Calculated properties

Within PET-OMat-S (machine-learned potential), a neutral P antisite on the Al site (site 3 of 3) in monoclinic ordered Ga₀.₆₂₅Al₀.₃₇₅P₀.₂₅As₀.₇₅ (space group Pm) (32 atoms per supercell, pure elements as reference) is found to have a defect formation energy of 2.50 eV.
trigonal K₃H₂F (space group P3̄m1) was studied in GGA-PBEsol, where its shear modulus (Hill average) equals 13.17 GPa, its Young's modulus (Hill average) equals 32.25 GPa, its elastic constant C11 equals 36.59 GPa, its elastic constant C12 equals 10.09 GPa, its elastic constant C13 equals 11.84 GPa and its elastic constant C33 equals 34.62 GPa.
Within MVS, monoclinic Ba₃Pd₂Zn₄(110) (space group C2/m) (t_film = 8.3 Å) is found to have a work function of 2.71 eV.
monoclinic BaSr₅O₆ (space group C2/m) was studied in r2SCAN-L, where its calculated smallest direct gap equals 3.161 eV.
Within HSE12s, TiW7 (space group P-4m2) is found to have a density of states within about 0.4 eV of the Fermi level of 0.544 states/eV per atom.
Within GAM, a neutral I-site vacancy (next to 1 Ge and 2 Sr) in a sheet of SrGe₂I₆ (27 atoms per supercell, pure elements as reference) (remark: doubtful: it includes the strain energy of another functional's geometry) is found to have a defect formation energy of 2.37 eV.
Within r²SCAN, a neutral Ag antisite on the P site (site 1 of 3) in tetragonal Sr₂AgCu₃P₄ (space group P4̄m2) (30 atoms per supercell) is found to have a mean outward shift of the defect site's first shell of neighbours of 0.198 Å and a largest shift of a host atom of 0.220 Å.
trigonal KBiS₂(101̄0) (space group P3̄m1) (t_film = 14.0 Å) was studied in TPSS (remark: doubtful: it includes the strain energy of another functional's geometry), where its surface energy equals 0.27 J/m2.
FeCoHfSi2 (space group I-4m2) was studied in GGA-PBEsol, where its density of states within about 0.4 eV of the Fermi level equals 0.568 states/eV per atom.
Within LDA, orthorhombic Nb₂PdPtGe₂ (space group Pmc2₁) is found to have an energy of formation of -0.58 eV/atom.
Within HSE03, orthorhombic Ca₂Ni₂Zn(100) (space group Immm) (t_film = 6.1 Å) is found to have a calculated band gap of 0.00 eV.
cubic Fr₂KAlCl₆(110) (space group Fm3̄m) (t_film = 7.5 Å) was studied in PET-MAD-S 1.6 (machine-learned potential), where its surface energy equals 0.23 J/m2.
tetragonal PdCrO₄(110) (space group I4₁md) (t_film = 8.9 Å) was studied in r²SCAN, where its density of states within about 0.2 eV of the Fermi level equals 0.182 states/eV per atom, its spin polarisation near the Fermi level equals 99.39 % and its largest spin moment on one atom equals 1.872 μB.
tetragonal AcZnAsO(101) (space group P4/nmm) (t_film = 7.6 Å) was studied in BEEF-vdW (remark: doubtful: it includes the strain energy of another functional's geometry), where its surface energy equals 0.77 J/m2.
Within HSE, a neutral Cd-site vacancy (site 1 of 4) in orthorhombic ordered CdS₀.₁₂₅Te₀.₈₇₅ (space group Amm2) (32 atoms per supercell, pure elements as reference) (remark: doubtful: it includes the strain energy of another functional's geometry) is found to have a defect formation energy of 3.58 eV.
CeNbO4 (space group I41/a) was studied in GGA-PBEsol, where its net moment equals 0.17 μB/atom.
Within GW (G0W0 from PBE), a neutral Ga antisite on the In site (site 3 of 3) in monoclinic ordered Sc₀.₃₇₅In₀.₃₇₅Ga₀.₂₅N (space group Cm) (48 atoms per supercell) is found to have a calculated widest gap near the Fermi level of 1.857 eV and a calculated gap between filled and empty levels of 1.857 eV.
Within HSE, rhombohedral ZrMnZn₃Cu (space group R3m) (remark: doubtful: it includes the strain energy of another functional's geometry) is found to have an energy of formation of -0.08 eV/atom.
Within GGA-PBEsol, rhombohedral TiTa₅Ge₃ (space group R3) (remark: doubtful) is found to have a lattice constant c of 17.20 Å.
Within GGA-PBEsol, a neutral Ba antisite on the Ca site (next to 3 Ba, 6 Ca and 3 Sr) in trigonal BaSr₂Ca₄ (space group P3m1) (28 atoms per supercell, pure elements as reference) is found to have a defect formation energy of -0.02 eV.
A Fe-on-Pd substitution in orthorhombic KNaPdSe₂ (space group Cmc2₁) (substituted fraction x = 1/6) was studied in r2SCAN+rVV10, where its substitution energy equals 0.59 eV.
Within r²SCAN, a Ni-on-Co substitution in orthorhombic Fe₆CoPt (space group Pmmm) (substituted fraction x = 1/4) is found to have a substitution energy of 0.44 eV.
rocksalt PbPo(001) (t_film = 9.9 Å) was studied in HSE, where its calculated band gap equals 0.87 eV.
Within r2SCAN+rVV10, Li substituting for Ga in Mn2CoGa (space group F-43m) (1 in 8) is found to have a density of states within about 0.4 eV of the Fermi level of 0.539 states/eV per atom, a spin polarisation near the Fermi level of -7.30 %, a net spin moment of the cell of 62.23 μB and a largest spin moment on one atom of 3.625 μB.
Measurements on bulk RuSb (Pnma) find a band gap of 0 eV (a metal, no gap). The (010) surface of RuSb (space group Pnma) (7.6 Å film) was studied in HSE, where its calculated band gap equals 0.00 eV.
Within WC, monoclinic Ba₂Ca₃Ag₂ (space group C2/m) is found to have a density of states within about 0.2 eV of the Fermi level of 0.911 states/eV per atom.
A neutral Al vacancy in Hf2Ni9Al (space group P4/mmm) (48-atom cell) was studied in GGA-PBEsol, where its density of states within about 0.4 eV of the Fermi level equals 0.807 states/eV per atom, its spin polarisation near the Fermi level equals -17.68 %, its net spin moment of the cell equals 3.48 μB and its largest spin moment on one atom equals 0.308 μB.
Within PET-MAD-S 1.6 (machine-learned potential), a neutral Y-site vacancy (next to 2 B and 4 Se) in tetragonal Y₅BSe₄ (space group I4/m) (40 atoms per supercell, pure elements as reference) is found to have a defect formation energy of 2.82 eV.
An Al-on-Ga substitution (site 3 of 3) in a sheet of ordered In₀.₂₅Ga₀.₇₅Se (substituted fraction x = 1/12) was studied in GGA-PBEsol (remark: doubtful), where its electron affinity equals 4.04 eV.
Within rev-vdW-DF2, a neutral As vacancy (site 1 of 2) in Al2AsSb (space group P3m1) (32-atom cell, from the pure elements) (remark: doubtful: it includes the strain energy of another functional's geometry) is found to have a defect formation energy of 3.42 eV.
Within SG4, tetragonal Hf₂TaAu(110) (space group P4/mmm) (t_film = 11.8 Å) is found to have a density of states within about 0.2 eV of the Fermi level of 0.931 states/eV per atom.
Within HISS, the (11-20) surface of La2NiTiO6 (space group R-3) (8.3 Å film) (remark: not the ground state) is found to have a calculated band gap of 4.68 eV.